Computed values

Sr2ZnPN (space group No. 194)
functional: r2SCAN
ρ: 4.47 g/cm^3
formation energy ΔEcp relative to the most competing phases: 110 meV/atom
cohesive energy of the solid: 3.51 eV atom⁻¹

NiMnF6 (space group R-3), start: HSE06
functional: DFT (HSE06)
HSE06 starting-point band gap for G0W0: 3.69 eV

alpha-ZrNCl (space group No. 59)
functional: derived from G0W0 with the Bethe-Salpeter equation (from r2SCAN)
calculated optical bandgap mismatch relative to a target of 4.4 eV: 1.60 eV

SrPbCu4O4 (space group No. 5), nonmagnetic calculation
functional: r2SCAN
ΔHf: -1.1 eV atom⁻¹

LiCr2O4 (space group No. 15)
functional: r2SCAN+U
mean atomic volume: 10 Å³ per atom

Ba2CuO2Br (space group No. 166)
functional: r2SCAN+rVV10
ρ: 4.85 g/cm^3
formation energy ΔEcp relative to the most competing phases: -6 meV/atom
cohesive energy of the solid: 4.90 eV atom⁻¹

Pb3C12ClF5 (space group P1)
functional: r2SCAN+rVV10
calculated energy gap: 0.2 eV

AgYbO2 (space group R-3m)
functional: r2SCAN
mean atomic volume: 16 Å³ per atom
measured: volume = 14.95 Å³/atom (diffraction)

NaLaVO4 (space group No. 129)
functional: r2SCANh
largest local moment: 0.69 μB
Js: 0.00 T
energy gain of the FM state over the most stable alternative spin configuration: -54 meV per magnetic atom

W3ReB4 (space group No. 44), nonmagnetic calculation
functional: r2SCAN
mean atomic volume: 10 Å³ per atom

Cs2ZrF6 (space group P-3m1)
functional: PBEsol
total magnetic moment per atom: 0.0 μB per atom

SrHg2 (space group No. 191)
functional: r2SCAN
elastic shear modulus: 15 GPa
E: 41 GPa

Ba3MgBi2 (space group No. 139)
functional: PBE
mean atomic volume: 41 Å³ per atom

Cr2IrN (space group No. 194)
functional: r2SCAN
ρ: 11.46 g/cm^3
cohesive energy of the solid: 5.20 eV atom⁻¹
Fermi-level density of states: 0.70 per eV per atom

ErCuSn (space group No. 216)
functional: PBE
ΔHf: -0.6 eV atom⁻¹

Sr4N2Te (space group R-3m)
functional: r2SCAN+rVV10
mean atomic volume: 28 Å³ per atom